Formula & Space group & Method & Result & experiment \\
\hline
CaTiF$_6$ (calcium fluorotitanate) & Imma & r2SCAN & volume per atom 22.1 Å3/atom & CaTiF6 (R-3m): volume 16.99 Å³/atom (diffraction) \\
Mg$_2$LiGe & Fm-3m & PBE & ρ$_{calc}$ 2.78 g/cm^3; E$_{hull}$ (compound itself excluded from the hull) 139 meV atom⁻¹; cohesive energy per atom 2.22 eV atom⁻¹; DOS at E$_F$ 0.53 per eV per atom & - \\
K2LiFeCl6 & Fm-3m & r2SCAN+U & ΔH$_f$ -1.75 eV atom⁻¹ & - \\
alpha-cristobalite SiO2 & P41212 & PBE & volume per atom 15.3 Å3/atom & volume 14.35 Å³/atom (diffraction) \\
CoF$_3$ (cobaltic fluoride) & R-3c & r2SCAN & volume per atom 12.0 Å3/atom & volume 12.09 Å³/atom (diffraction) \\
YFeC & I4/mmm & r2SCAN & total magnetic moment per atom 0.00 μB/atom & - \\
BeOs$_2$Re$_4$B$_2$ & Pbcn & r2SCAN & elastic shear modulus 136 GPa; Young's modulus 363 GPa & - \\
VCrLa$_2$O$_6$ & P2$_1$/c & HSE06 & largest local moment 2.41 μB; saturation magnetisation μ_0M_s 0.00 T; energy of the lowest non-ferromagnetic order relative to the ferromagnetic state -32 meV per magnetic atom & - \\
ZrFeCo & Imma & r2SCAN & volume per atom 14.4 Å3/atom & - \\
CuPN$_2$ & R-3m & r2SCANh & ΔH$_f$ -0.14 eV atom⁻¹ & - \\
Nb$_3$TeSe$_2$Cl$_3$ & Cm & HSE06 & calculated band gap 1.47 eV & - \\
BaGaSn2 & I4/mmm & r2SCAN & calculated band gap 0.00 eV & - \\